Calculations on tetragonal InGa3N4 [P-4m2, tetragonal] with r2SCAN yield a calculated band gap of 1.26 eV. In the lab, InGa3N4 (alloy, P63mc) shows a band gap of 2.55 eV (film, 105 nm, 295 K, optical transmission).
Calculations on antiperovskite Mn3AlN with PBE yield a calculated band gap of 0.00 eV. In experiments on it, the band gap is 0 eV (a metal, no gap).
Calculations on zinc-blende InSb [F-43m] with HSE06+D3(BJ)-ATM+SOC yield a calculated band gap of 0.15 eV. In the lab, it shows a band gap of 0.16 eV.
Calculations on a nanosheet of Ga3P2N with PBE yield a calculated band gap of 0.91 eV.